Calculated properties

Task: estimate the LAK result for NbMoCN [P3m1].
Answer: density of states within about 0.2 eV of the Fermi level 0.285 states/eV per atom and mean Fermi velocity 3.773 10⁵ m/s

Task: estimate the PBE+D3(BJ) result for ZrSSe [P3m1] ([11-20] axis strained uniaxially by +1.2%).
Answer: volume 23 Å³ per atom

Task: estimate the PBE result for TiNbMo2 [Imm2] (-0.75% biaxial strain in the (001) plane).
Answer: volume 16 Å³ per atom

Task: estimate the PBE result for CrNbCN [R3m] (remark: doubtful).
Answer: density of states within about 0.2 eV of the Fermi level 0.306 states/eV per atom and spin polarisation near the Fermi level -25.60 %

Q: What does PBE give for BiTaO4 [Pbcn]?
A: The computed smallest direct gap is 3.143 eV.
When BiTaO4 (P-1) is measured, the band gap is 2.77 eV (powder, UV-visible diffuse reflectance).

Task: estimate the HSE06@PBE result for Hf3Sn3N8 [R-3m].
Answer: computed band gap 1.3 eV

Task: estimate the PBE result for Hf3Zr2N5 [Immm].
Answer: density of states within about 0.2 eV of the Fermi level 0.289 states/eV per atom

Q: What does PBEsol give for CoRuGeSi [P4mm]?
A: The density is 8.504 g/cm³, the mean distance to the nearest neighbour is 2.368 Å, the lattice constant a is 3.116 Å, the lattice constant c is 5.245 Å and the mean distance from the Ru site to its 12 nearest neighbours is 2.725 Å.

Q: What does LDA give for Ru4CuAl5 [P-6m2]?
A: The formation energy is -0.4 eV per atom.

Q: What does PBEsol give for In2BAsBi2 [P3m1] (2 GPa)?
A: The density of states within about 0.2 eV of the Fermi level is 0.187 states/eV per atom.

Task: estimate the r2SCAN result for Ta4VN5 [P-6m2] (-0.8% biaxial strain in the (0001) plane).
Answer: density of states within about 0.2 eV of the Fermi level 0.045 states/eV per atom, energy relative to the unstrained cell 3.609 meV/atom and mean in-plane stress, positive in tension -6.710 GPa

Q: What does r2SCAN give for MoReS2Te2 [Imm2] (-1.2% biaxial strain in the (001) plane)?
A: The longest distance from Re to its first shell of neighbours is 2.354 Å and the strain normal to the (001) plane is 1.288 %.

Q: What does HSE06@PBE give for Ge4SSe3 [Pm]?
A: The computed band gap is 1.3 eV.
As measured, GeS0.25Se0.75 (alloy, Pnma) has a band gap of 1.27 eV (nanostructure, diffuse reflectance).

Q: What does PBE give for In [Pm-3m] (remark: doubtful)?
A: The density is 6.410 g/cm³, the mean distance to the nearest neighbour is 3.098 Å and the mean distance from the In site to its 6 nearest neighbours is 3.098 Å.
Measurements on In (face-centred tetragonal, I4/mmm) find a density of 7.3 g/cm³ (293.2 K).

Q: What does PBEsol give for Ti2CN [P4/mmm] (8 GPa)?
A: The lattice constant a is 2.976 Å, the lattice constant c is 4.213 Å, the density is 5.418 g/cm³ and the mean distance to the nearest neighbour is 2.104 Å.

Q: What does HSE06+D3(BJ) give for α-quartz SiO2 ((0001) biaxial strain, ε = +1.5%)?
A: The computed smallest direct gap is 7.662 eV.
When unstrained SiO2 (P42/mnm) is measured, the optical gap is 8.75 eV (single crystal, 290 K, optical absorption threshold).

Q: What does WC give for K2CdSiSe4 [I-4]?
A: The computed band gap is 1.9 eV.

Q: What does PBE give for InPS4 [I-4] ((001) biaxial strain, ε = -2%)?
A: The lattice constant a is 5.732 Å, the lattice constant c is 9.336 Å, the density is 2.967 g/cm³, the mean distance to the nearest neighbour is 2.136 Å, the shortest distance from S to its first shell of neighbours is 2.059 Å and the longest distance from S to its first shell of neighbours is 2.059 Å.
Measurements on unstrained InPS4 (tetragonal, I-4) find a = 5.59 Å and a density of 3.177 g/cm³ (calculated from X-ray cell).

Task: estimate the PET-OMat-S (machine-learned potential) result for Hf2Mo2S3Te5 [Pm] (remark: doubtful: it includes the strain energy of another functional's geometry).
Answer: formation energy -0.6 eV per atom

Q: What does SCAN give for Cu2PbO2 [C2/c] (-0.75% biaxial strain in the (010) plane) (remark: doubtful)?
A: The hole mass (harmonic mean over directions) is 1.630 m_e.

Task: estimate the r2SCAN result for Ba2CaV3O9 [C2/m].
Answer: largest spin moment on one atom 1.070 μB

Q: What does PBEsol give for Pt5Al3 [Pbam]?
A: The lattice constant a is 5.411 Å, the lattice constant b is 10.76 Å, the lattice constant c is 3.954 Å, the density is 15.24 g/cm³, the mean distance to the nearest neighbour is 2.575 Å and the shortest distance from Pt to its first shell of neighbours is 2.536 Å.
Experimentally, Pt5Al3 (Pbam) has a = 5.417, b = 10.704, c = 3.956 Å (Ge3Rh5 type, powder XRD with LaB6 standard, on the paper's own axes) and a density of 15.342 g/cm³ (X-ray).

Task: estimate the MACE-MPA-0 (machine-learned potential) result for NbTiGe2Si2 [F222].
Answer: formation energy -0.5 eV per atom

Q: What does PET-OMat-S+D3(BJ) (machine-learned potential) give for Mg4Zn3O7 [R3m] (+0.5% biaxial strain in the (0001) plane)?
A: The volume is 10 Å³ per atom.